Simulation summary

Bi3Zr2Te4 (P-3)
functional: r²SCAN+rVV10
volume: 34.7 Å³ per atom

tetragonal Pt2ThO4 (I4_1/a)
functional: DFT (r2SCAN)
volume: 13.0 Å³ per atom

rhombohedral YAuO2 (R-3m)
functional: hybrid DFT (HSE06)
volume: 16.5 Å³ per atom

hexagonal TiWN2 (P6_3/mmc)
functional: DFT (r2SCAN)
volume: 9.9 Å³ per atom

Ta4Ni48Ge12C (P4mm), no spin
functional: DFT (r2SCAN)
volume: 11.2 Å³ per atom

HfNiAl (P-62m)
functional: DFT (r2SCAN)
volume: 15.4 Å³ per atom

hexagonal Sc5ZnSb3 (P6_3/mcm)
functional: r²SCAN+rVV10
volume: 21.2 Å³ per atom

hexagonal NiPt2Sb3 (P6_3/mmc)
functional: DFT (r2SCAN)
volume: 19.6 Å³ per atom

orthorhombic Sc3CO2 (Fddd)
functional: DFT (r2SCAN)
volume: 11.6 Å³ per atom

tetragonal TbNiIrAs2 (P4/nmm)
functional: DFT (r2SCAN)
volume: 16.6 Å³ per atom

cubic TlSbO3 (P2_13)
functional: DFT (r2SCAN)
volume: 14.8 Å³ per atom
experiment: TlSbO3 (P6322): volume = 17.40 Å³/atom (diffraction)

ZnC2O4·2H2O (C2/c)
functional: r²SCAN+rVV10
volume: 8.9 Å³ per atom
experiment: volume = 9.58 Å³/atom (293 K, diffraction)

tetragonal Sr2MnTiO6 (P4/mmm)
functional: DFT (PBEsol)
volume: 11.2 Å³ per atom

cristobalite-type boron phosphate
functional: hybrid DFT (HSE06)
volume: 10.7 Å³ per atom
experiment: volume = 10.38 Å³/atom (diffraction)

CsLuO2 (I-42d)
functional: DFT (r2SCAN)
volume: 22.6 Å³ per atom

tetragonal RbCaAs (P4/nmm)
functional: r²SCAN+rVV10
volume: 34.4 Å³ per atom